Simulation summary

PBEsol gives rhombohedral LaYGa2O6 (space group R32, No. 155) (at 15 GPa) a CBM effective mass of 0.55 m0.
PBEsol predicts that rhombohedral Eu2ZnAl3 (space group R-3m, No. 166) has a ρ_calc of 6.079 g/cm3, a nearest-neighbor distance averaged over all atoms of 2.936 Å, a unit-cell edge length a of 5.616 Å, a c-axis lattice parameter of 13.51 Å and a ⟨d⟩ from the Zn site to its 6 NNs of 2.774 Å.
PBE predicts that Y2ScGaN4 (space group P2/m) (remark: doubtful: it includes the strain energy of another functional's geometry) has a formation enthalpy of -1.23 eV atom⁻¹.
PBEsol gives monoclinic Cd3ZnSe4 (space group Pm, No. 6) (at 2 GPa) a lowest optical phonon frequency at Γ (imaginary shown as negative) of 27.62 cm-1.
r²SCAN predicts that trigonal SnSi5 (space group P3m1, No. 156) (+2.4% (0001) biaxial strain) has a computed energy band gap of 0.43 eV.
GFN1-xTB (tight binding) gives B2Al5P2As5 (space group R3m) a K0 of 85 GPa.
SevenNet-l3i5 (machine-learned potential) predicts that monoclinic MgZn4O5 (space group Cm, No. 8) has a formation enthalpy of -1.67 eV atom⁻¹.
PBE+U gives SrHoNi2O5 (space group P4/mmm) an atomic volume of 12.3 Å³ per atom.
GFN1-xTB (tight binding) predicts that WMo3S4Se4 (space group P3m1) (+5.4% shear strain between [11-20] and [1-100]) (remark: doubtful: the gap is so narrow that the bands may be crossed or inverted) has a computed lowest direct band-gap energy E_dir of 0.306 eV.
r²SCAN gives cubic diamond (C) ([001] axis strained by +4.5%, remaining dimensions unchanged) a strain energy per atom of 37.54 meV per atom and a σ (uniaxial, tension positive) of 46.96 GPa.
PBEsol predicts that InLiO (space group C2/m) has a unit-cell edge length a of 6.352 Å, a cell length b of 7.529 Å, a c-axis lattice parameter of 8.439 Å, a ρ_calc of 4.676 g/cm3, a nearest-neighbor distance averaged over all atoms of 1.978 Å and a lattice parameter β (conventional cell) of 104.2 deg.
MACE-MPA-0 (machine-learned potential) predicts that Cu4O3 (space group I41/amd) (+3.6% biaxial strain in the (001) plane, other dimensions held) has a strain energy per atom of 19.99 meV per atom and an average in-plane stress (tensile positive) of 6.650 GPa.
PBEsol predicts that an isolated sheet of CaZnBr4 has a mean in-plane stiffness (2D Young's modulus) of 26.82 N/m.
PBEsol predicts that Mn2Cu3 (space group I4/mmm) (+0.5% uniaxial strain along [100]) has a c-axis lattice parameter of 13.66 Å, a ρ_calc of 8.128 g/cm3, a nearest-neighbor distance averaged over all atoms of 2.511 Å, a min. Mn–1NN distance of 2.516 Å, a distance from Mn to its farthest first-shell neighbor of 3.013 Å and a mean strain normal to the load axis of -0.251 %.
HSE06@PBE gives akimotoite (MgSiO3) (space group R-3, No. 148) (at 2.5 GPa) a computed lowest direct band-gap energy E_dir of 8.371 eV. Experiment gives MgSiO3 (enstatite, Pbca) at ambient pressure a band gap of 8.8 eV (300 K, normal-incidence specular reflectance).
PBEsol gives MgHg2ZnO4 (space group Pmmm) a density of states within about 0.2 eV of the Fermi energy of 0.166 states/eV per atom.
PET-OMat-S (machine-learned potential) gives cubic K2SnCl6 (space group Fm-3m, No. 225) (uniaxial [111] strain of +2%) a strain energy per atom of 0.619 meV per atom and a σ (uniaxial, tension positive) of 0.324 GPa.
r²SCAN predicts that an isolated sheet of SnBiSbSe4 (remark: doubtful) has an EA of 4.91 eV.
PET-OMat-S (machine-learned potential) gives orthorhombic Zr3Ta3Ga4 (space group Amm2, No. 38) (-1.6% (001) biaxial strain) an atomic volume of 17.9 Å³ per atom.
GW (G₀W₀@PBE) gives trigonal LaAlO3 (space group P3m1, No. 156) a computed energy band gap of 3.15 eV. Experimentally, LaAlO3 (rhombohedral perovskite, R-3c) has a band gap of 5.5 eV (single crystal, 300 K, VUV optical absorption).
PBEsol gives tetragonal CoGa2 (space group P4/mmm, No. 123) a density of states within about 0.2 eV of the Fermi energy of 0.435 states/eV per atom, a mean magnitude of the group velocity on the Fermi surface of 5.262 10⁵ m/s, a Voigt–Reuss–Hill shear modulus of 60.40 GPa, a Young's modulus (Voigt–Reuss–Hill average) of 156.9 GPa, a C11 of 220.6 GPa and a C12 of 50.08 GPa.
PBEsol gives rhombohedral Ni2Cu3 (space group R-3m, No. 166) (uniaxial [0001] strain of +3%) an atomic volume of 11.0 Å³ per atom.
vdW-DF-cx predicts that rhombohedral Cd2SSe (space group R-3m, No. 166) has an atomic volume of 21.3 Å³ per atom.
PBE gives trigonal PbHgS2 (space group P3m1, No. 156) an atomic volume of 31.3 Å³ per atom.